1. 2H-AlP, under biaxial strain of -1% in the (0001) plane: MACE-MPA-0 (machine-learned potential) total energy per atom referenced to zero strain 2.562 meV/atom, direction-averaged in-plane stress σ<sub>ip</sub> (positive for tension) -2.004 GPa
2. orthorhombic SnSiGe<sub>2</sub>O<sub>8</sub> (#44): DFT-PBEsol ΔH<sub>f</sub> -1.97 eV atom⁻¹
3. Sc (P6/mmm): WC mean density of states in a window of roughly ±0.4 eV centred on E<sub>F</sub> 1.776 states/eV per atom
4. SnSi4Ge5 (Imm2), +3% shear strain between [001] and [100]: DFT-PBE mean NN distance 2.439 Å, shortest Si nearest-neighbour distance 2.419 Å, longest Si bond length in the first coordination shell 2.473 Å
5. hexagonal WO3 (P6/mmm): PET-OMAD-S (machine-learned potential) K<sub>0</sub> 177 GPa; vs experiment: WO3 (P21/c): bulk modulus 27 GPa
6. orthorhombic indium aluminum antimonide In<sub>2</sub>AlSb<sub>3</sub> (#20), in the unit cell of Ga<sub>2</sub>AlSb<sub>3</sub>: TPSS calculated bandgap energy 1.01 eV
7. hexagonal intermetallic IrCo<sub>7</sub> (#187), under biaxial strain of +3% in the (0001) plane: DFT-PBE net magnetization 1.45 Bohr magnetons per atom
8. rhombohedral scandium yttrium titanium oxide ScYTi<sub>2</sub>O<sub>6</sub> (#155), at 4.5 GPa: DFT-PBEsol mean density of states in a window of roughly ±0.2 eV centred on E<sub>F</sub> 0.425 states/eV per atom, spin polarisation near the Fermi level 62.41 %, max. atomic spin moment m<sub>s</sub> 0.504 Bohr magnetons
9. CSi2N4 (P21/m), +2% uniaxial strain along [010], other dimensions held: DFT-PBEsol total energy per atom referenced to zero strain 5.578 meV/atom, uniaxial stress (tension positive) 9.674 GPa
10. orthorhombic ordered Ga<sub>0.25</sub>Al<sub>0.75</sub>As (#25): DFT (r2SCAN) mean density of states in a window of roughly ±0.2 eV centred on E<sub>F</sub> 0.176 states/eV per atom
11. tetragonal intermetallic CoNiCuAl (#99), in the unit cell of IrNiCuAl: DFT-PBEsol (remark: doubtful) mean Fermi velocity ⟨v<sub>F</sub>⟩ 2.374 10⁵ m/s
12. monoclinic intermetallic TiNbMo<sub>2</sub> (#12): PET-OMat-S (machine-learned potential) lowest zone-center optical phonon frequency (negative if imaginary) 151.8 cm^-1
13. K3Cl2I (P-6m2), at 8 GPa: DFT-PBE average electron effective mass 0.46 m_0
14. rock-salt BN: rev-vdW-DF2 ρ<sub>calc</sub> 3.831 g cm⁻³, mean NN distance 1.752 Å, unit-cell edge length a 3.504 Å, smallest separation between any boron atom and another atom 1.752 Å; vs experiment: BN (zincblende, F-43m): density 3.49 g/cm³ (ceramic, sintered compact)
15. trigonal Ge<sub>2</sub>SbInTe<sub>5</sub> (#156), P3m1 ordering, 30% unlike pairs: r²SCAN+rVV10 ΔH<sub>f</sub> -0.15 eV atom⁻¹
16. trigonal HfSnS<sub>2</sub>Se<sub>2</sub> (#156), -1.5% uniaxial strain parallel to [11-20]: GW (G₀W₀@PBE) calculated E<sub>g</sub>^dir 2.041 eV
17. orthorhombic CoNiGeSi (#26), -1.5% uniaxial strain parallel to [010]: PET-OMat-S (machine-learned potential) average volume per atom 12.7 Å³ per atom
18. In2P3 (C2/m), on the lattice of Au2P3: DFT-PBEsol mean NN distance 2.306 Å, mean distance d<sub>avg</sub> of the 2 nearest atoms from the In site 2.547 Å
19. InGaO3 (R3c), +1.6% biaxial strain in the (0001) plane: DFT-PBEsol total energy per atom referenced to zero strain 6.705 meV/atom, direction-averaged in-plane stress σ<sub>ip</sub> (positive for tension) 6.002 GPa
20. orthorhombic ZnGeN<sub>2</sub> (#33): revPBE+D3(BJ) hole conductivity effective mass (directional harmonic mean) 0.480 m_0
21. orthorhombic magnesium cadmium zinc oxide Mg<sub>2</sub>CdZn<sub>3</sub>O<sub>6</sub> (#47), +1.6% biaxial strain in (001), no Poisson relaxation: PBE0@PBE calculated bandgap energy 3.15 eV
22. TiMo3S8 (P-6m2), -3% biaxial strain in the (0001) plane, other dimensions held: r²SCAN+D3(BJ) (remark: doubtful: the average over energy may be far from the value at the Fermi level itself, and can even change the other way) mean density of states in a window of roughly ±0.4 eV centred on E<sub>F</sub> 0.112 states/eV per atom
23. Ti3CoPd2Ge3 (Amm2), -0.5% uniaxial strain along [100]: MACE-MPA-0 (machine-learned potential) average volume per atom 15.1 Å³ per atom
24. tetragonal Li<sub>3</sub>PS<sub>4</sub> (#121), at 5 GPa: PET-OMAD-S (machine-learned potential) (remark: without LO-TO splitting) maximum zone-center phonon frequency (no LO-TO splitting) 555 cm^-1
25. ZrMoN2 (P-3m1), +1% uniaxial strain along [0001]: PET-OMat-S (machine-learned potential) average volume per atom 11.2 Å³ per atom
26. monoclinic magnesium titanium oxide MgTiO<sub>3</sub> (#12): DFT-PBE average electron effective mass 3.00 m_0
27. hexagonal ordered Na<sub>0.5</sub>Li<sub>0.5</sub>S (#194), +0.8% uniaxial strain parallel to [1-100]: DFT-PBEsol avg. transverse strain ε<sub>T</sub> -0.219 %
28. rhombohedral ordered InP<sub>0.4</sub>As<sub>0.6</sub> (#160): PBE+D3 ΔH<sub>f</sub> -0.24 eV atom⁻¹
29. HfSeO, 2D sheet, ε<sub>biax</sub> = +0.5% in plane: HSE06@PBE calculated bandgap energy 2.02 eV
30. hexagonal molybdenum phosphide MoP (#194): PET-OMAD-S (machine-learned potential) average volume per atom 14.1 Å³ per atom; vs experiment: MoP (P-6m2): volume 14.35 Å³/atom (diffraction)
31. orthorhombic Mg<sub>2</sub>CdSe<sub>2</sub>S (#36): PET-OMAD-S (machine-learned potential) ΔH<sub>f</sub> -1.04 eV atom⁻¹
32. trigonal lanthanum gadolinium oxide LaGdO<sub>3</sub> (#156), under biaxial strain of +2% in the (0001) plane: DFT (LDA) max. atomic spin moment m<sub>s</sub> 6.984 Bohr magnetons